First-principles data

With r2SCAN, we obtain for In4Cu4K (I4/m) a computed energy gap of 0.00 eV.
With DD-r2SCANH with spin-orbit coupling, we obtain for hexagonal LaBr3 (P63/m) a computed energy gap of 5.37 eV. Experiment gives it a band gap of 5.9 eV.